DFT results

Rh$_{10}$ZnCd (space group #139) by HSE06 => formation enthalpy -0.1 eV atom⁻¹
MgHfZn (space group P4/nmm) by MACE-MPA-0 (machine-learned potential) (remark: doubtful: it relaxed to a cell whose proportions differ from the given one's by over 8%) => polycrystalline shear modulus in the Voigt-Reuss-Hill approximation 35.71 GPa, Young's modulus (Voigt–Reuss–Hill average) 91.33 GPa, second-order elastic constant C$_{11}$ 118.0 GPa, second-order elastic constant C$_{12}$ 34.96 GPa, second-order elastic constant C$_{13}$ 57.94 GPa, second-order elastic constant C$_{33}$ 83.11 GPa
Ti$_{4}$S$_{5}$Te$_{3}$ (space group #156) by BEEF-vdW => DOS near E$_{F}$ (about ±0.4 eV) 0.548 states/eV per atom
Ba$_{2}$RuAlO$_{6}$ (space group #225) by PBEsol+DMFT (remark: not the ground state) => largest persistent d-electron local moment in the paramagnet 2.297 Bohr magnetons, max. instantaneous d moment 2.624 Bohr magnetons
Ti7GaN2 (space group Fm-3m) by MS1 => formation enthalpy -0.9 eV atom⁻¹
MgCd4Hg3S8 (space group P3m1) by PBEsol => lowest zone-center optical phonon frequency (negative if imaginary) 16.46 cm⁻¹, average κ$_{L}$ at room temperature 2.673 W/m·K, in-plane (⊥ c) lattice thermal conductivity at room temperature 3.269 W/m·K, lattice thermal conductivity in the c direction at room temperature 1.480 W/m·K, average κ$_{L}$ at room temperature (isotopically pure) 2.736 W/m·K
Hf$_{2}$WIn (space group #123) by PET-OMat-S (machine-learned potential) => cell volume per atom 20 Å³ per atom
MgRh$_{5}$ (space group #189) by vdW-DF3-opt1 => cell volume per atom 14 Å³ per atom
CuAu-ordered GaAlN$_{2}$, at a pressure of 12 GPa by WC => computed band gap 3.3 eV
Mg2Zn3S4Te (space group R3m) by MACE-MPA-0 (machine-learned potential) (remark: without LO-TO splitting) => highest phonon wavenumber at q = 0 (without LO–TO splitting) 340 cm⁻¹
InGa$_{2}$B$_{2}$Bi$_{5}$ (space group #160) by WC => DOS near E$_{F}$ (about ±0.2 eV) 0.183 states/eV per atom
Ti4CrC4 (space group I4/m) by PET-OMat-S (machine-learned potential) => compression modulus 203 GPa
BaLu$_{2}$O$_{4}$ (space group #227) by r2SCAN => density ρ 7.810 g/cc, mean distance to the closest neighbouring atom 2.289 Å, lattice parameter a 9.788 Å, average of the 6 shortest interatomic distances from the Lu site 2.257 Å
gray Se by r²SCAN+D3(BJ) => lattice parameter a 4.316 Å, density ρ 4.855 g/cc; vs experiment: a = 4.36 Å (γ, hexagonal), density = 4.81 g/cm³ (hexagonal chains, 298 K)
Al$_{5}$In$_{3}$ (space group #38) by PET-MAD-S 1.6 (machine-learned potential) (remark: doubtful: it relaxed to a cell whose proportions differ from the given one's by over 8%) => ω$_{max}$(Γ) of the simulation cell 332.3 cm⁻¹, mixing energy relative to Al and In in the P63/mmc structure 143.7 meV/atom
RbTl2NbSe4 (space group I-42m) by r²SCAN+rVV10 => formation enthalpy -0.9 eV atom⁻¹
Lu$_{2}$AsBi (space group #166), (0001) plane strained biaxially by +2.4% by PBEsol => lowest zone-center optical phonon frequency (negative if imaginary) 84.51 cm⁻¹
Li$_{2}$TiO$_{3}$ (space group #44) by PET-MAD-S 1.6 (machine-learned potential) => lowest zone-center optical phonon frequency (negative if imaginary) 168.5 cm⁻¹, average κ$_{L}$ at room temperature 8.047 W/m·K, average κ$_{L}$ at room temperature (isotopically pure) 8.127 W/m·K; vs experiment: Li2TiO3 (C2/c): thermal conductivity = 3 W/(m K) (polycrystal, 300 K, laser flash diffusivity and heat capacity)
TaO (space group R-3m), at 16 GPa by LDA => lowest zone-center optical phonon frequency (negative if imaginary) 254.3 cm⁻¹
InAl$_{3}$SbAs$_{3}$ (space group #156), (10$\bar{1}$0) plane strained biaxially by +1.5% by HSE06 => length of lattice vector c 13.92 Å, density ρ 4.276 g/cc, mean distance to the closest neighbouring atom 2.523 Å, shortest Al–X distance (X in the first shell) 2.485 Å, largest Al–ligand distance in the first coordination shell 2.623 Å, strain along the (10$\bar{1}$0) plane normal -0.929 %
KO2Cl (space group Cmcm) by r²SCAN+D4 => ε$_{s}$ 7
Fe$_{2}$Co$_{3}$Sn (space group #164) by PBEsol => DOS near E$_{F}$ (about ±0.2 eV) 1.147 states/eV per atom, spin polarization near the Fermi level -68.33 %, polycrystalline shear modulus in the Voigt-Reuss-Hill approximation 69.47 GPa, Young's modulus (Voigt–Reuss–Hill average) 184.9 GPa, second-order elastic constant C$_{11}$ 310.7 GPa, second-order elastic constant C$_{12}$ 135.4 GPa
CuPtAl$_{2}$ (space group #65) by HSE06 => formation enthalpy -0.7 eV atom⁻¹
r-BN (space group #160), uniaxially strained by -1% along [11$\bar{2}$0] by r²SCAN+rVV10 => energy difference ΔE with respect to the unstrained lattice 2.568 meV/atom, uniaxial stress σ (positive in tension) -9.111 GPa
TiRh$_{2}$NiB (space group #123) by LDA => magnetic moment per atom 0.1 Bohr magnetons per atom
PdAuNiSn$_{2}$ (space group #156) by BLYP => DOS near E$_{F}$ (about ±0.2 eV) 0.384 states/eV per atom
Al$_{2}$O$_{3}$ (space group #36), (001) plane strained biaxially by +1% by rigid-ion Morse (force field) => energy difference ΔE with respect to the unstrained lattice 1.107 meV/atom, average in-plane stress (tensile positive) 1.540 GPa
Ba4BiSbO8 (space group Cmmm) by r2SCAN => formation enthalpy -2.4 eV atom⁻¹
half-Heusler MgPtSb by r2SCAN => DOS near E$_{F}$ (about ±0.2 eV) 0.392 states/eV per atom, Fermi-surface average of v$_{F}$ 8.480 10⁵ m/s
Ba$_{2}$ZnF$_{6}$ (space group #164) by HSE06+BSE => ground-state direct-exciton binding energy 1.729 eV, real part of the complex refractive index at 589 nm with excitonic effects 1.657
Ru$_{5}$Cu (space group #189) by r2SCAN => cell volume per atom 13 Å³ per atom
LiCu$_{2}$AsS$_{4}$ (space group #121) by PBEsol => compression modulus 64 GPa